{"formula": "Al4As6B3Sb", "sg": "Imm2, #44", "xc": "HSE", "D_calc [g/cm^3]": 4.363, "⟨dNN⟩ [Å]": 2.284, "lattice parameter along the a axis [Å]": 3.741, "unit-cell edge length b [Å]": 3.752, "unit-cell parameter c [Å]": 38.59, "average of the 4 shortest interatomic distances from the B site [Å]": 2.203}
{"formula": "CoGeRu3Si2Zr2", "sg": "Amm2, #38", "xc": "PET-OMat-S (machine-learned potential)", "volume [Å3/atom]": 15.2}
{"formula": "PdNiGe2 (palladium nickel germanide)", "sg": "P2_1/m, #11", "case": "uniaxially strained by -1.2% along [001]", "xc": "HSE", "D(E) averaged from about 0.2 eV below to about 0.2 eV above EF [states/eV per atom]": 0.249, "E_strain [meV/atom]": 0.651, "uniaxial stress (+ tensile, − compressive) [GPa]": -1.075}
{"formula": "Rh-Au-Cd-In compound RhAuCd2In2", "sg": "P4/mmm, #123", "xc": "r²SCAN+SOC", "remark": "doubtful: it includes the strain energy of another functional's geometry", "heat of formation [eV atom⁻¹]": -0.24}
{"formula": "ZrSnPtSe6", "sg": "P3m1", "case": "+3% biaxial strain in the (0001) plane", "xc": "LDA", "volume [Å3/atom]": 23.2}
{"formula": "C10H8Cl2F2N2Pt", "sg": "P-1, #2", "case": "at p = 1.5 GPa", "xc": "HISS", "calculated smallest direct gap [eV]": 4.262}
{"formula": "Cr-Fe compound Cr3Fe", "sg": "Cmcm, #63", "xc": "r²SCAN", "remark": "doubtful: it includes the strain energy of another functional's geometry", "heat of formation [eV atom⁻¹]": 0.37}
{"formula": "FePt4PdAs (iron platinum palladium arsenide)", "sg": "P4/mmm, #123", "xc": "LDA", "total magnetic moment per atom [μ_B/atom]": 0.00}
{"formula": "Mn-Ir-Pt-Sn compound Mn4Ir3PtSn4", "sg": "P-43m, #215", "case": "ferromagnetic alignment", "xc": "HSE", "calculated energy band gap [eV]": 0.00}
{"formula": "Ti5VAlC3 (titanium vanadium aluminum carbide)", "sg": "R3m, #160", "case": "uniaxially strained by -1% along [0001]", "xc": "GGA-PBEsol", "lattice parameter along the a axis [Å]": 3.010, "unit-cell parameter c [Å]": 47.94, "D_calc [g/cm^3]": 4.681, "⟨dNN⟩ [Å]": 2.227, "smallest first-neighbour distance of titanium [Å]": 2.046, "longest Ti–neighbour distance in the first coordination sphere [Å]": 2.165}
{"formula": "In3SiSn4", "sg": "Cmmm, #65", "xc": "r²SCAN-L", "remark": "doubtful: the k-mesh, or the interpolation on it, may be too coarse", "D(E) averaged from about 0.2 eV below to about 0.2 eV above EF [states/eV per atom]": 0.448}
{"formula": "chalcopyrite AgInTe2", "xc": "HSE", "volume [Å3/atom]": 34.2, "observed": "volume 33.02 Å³/atom (diffraction)"}
{"formula": "Nb-Ni-Co compound NbNiCo2", "sg": "P4/mmm, #123", "xc": "PET-OMat-S (machine-learned potential)", "bulk modulus K [GPa]": 204}
{"formula": "CePt2P2 (cerium platinum phosphide)", "sg": "I4/mmm, #139", "xc": "GGA-PBEsol", "D_calc [g/cm^3]": 11.74, "⟨dNN⟩ [Å]": 2.514, "lattice parameter along the a axis [Å]": 4.037, "unit-cell parameter c [Å]": 10.28, "average of the 4 shortest interatomic distances from the Pt site [Å]": 2.476}
{"formula": "Y2GdScS6 (yttrium gadolinium scandium sulfide)", "sg": "C2/m, #12", "xc": "SevenNet-0 (machine-learned potential)", "volume [Å3/atom]": 22.4}
{"formula": "AlAsIn5P5", "sg": "P3m1, #156", "xc": "GW (G0W0@r²SCAN)", "calculated energy band gap [eV]": 1.22}